Formula  Space group  Case  lab value  Method  Remark  Calculated band gap [eV]
Mo2Co5Rh  No. 38  +3% biaxial (010) strain at constant perpendicular cell length  -  HSE06  -  0.0
Sr2NiF6  No. 64  -  -  GW (G0W0 from r²SCAN)  doubtful  4.3
SbInPAs  No. 160  under 2 GPa pressure  -  SCAN  -  0.0
PdNi2Sn  P4/mmm  -  -  HSE06  -  0.0
RhNi2Cu2Al5  No. 99  -  -  OFR2  -  0.0
BaCaSc4O8  No. 216  -  -  HSE06  -  5.1
indium(I) bromide  No. 63  -  band gap 2.13 eV (single crystal, 2 K, wavelength-modulated absorption)  PBEsol  -  0.6
Co4PdCu  No. 174  -  -  HSE06  -  0.0
SnGeO3  No. 63  -  -  optB88-vdW  doubtful: it relaxed to a cell whose proportions differ from the given one's by over 8%  1.4
NiAs-type magnesium telluride  -  biaxially strained by +3% in the (0001) plane  unstrained MgTe (F-43m): band gap 3.67 eV (2 K)  LDA  -  0.5
Rh4CuAl5  P4/mmm  -  -  MGGAC  -  0.0
ordered Sn0.5Ge0.5  No. 12  -  -  revTPSS  -  0.0
tantalum diselenide  No. 166  under uniaxial strain of +1.6% in the [1-100] direction  unstrained TaSe2 (2H, P63/mmc): band gap 0 eV (a metal, no gap)  MS1  -  0.0
zinc zirconate  No. 140  -  -  TPSSh  -  1.6
Y4RuNi3  No. 139  biaxially strained by -0.75% in the (001) plane  -  HSE06  -  0.0
ScMnPt2  No. 123  biaxially strained by -2.4% in the (001) plane  -  WC  -  0.0
Sc2CF2  No. 166  [11-20], [0001] shear strain component = +0.75%  -  GLLB-SC  -  2.2
oxygen  No. 67  -  -  r²SCAN+D3(BJ)  -  1.1
ErFeGa5  P4/mmm  -  -  HSE06  -  0.0
rhombohedral silver fulminate (AgNCO)  -  -  -  OFR2  -  2.9
Sc5GaN6  C2/m  +1% biaxial strain in the (001) plane  -  HSE06  -  1.4
In6PAs5  No. 21  biaxially strained by +2% in the (100) plane  -  PBEsol  -  0.0
Ta2Al3  No. 12  -  -  PBEsol  -  0.0
PbAg2GeO4  No. 23  under 8 GPa pressure  -  LDA  -  0.6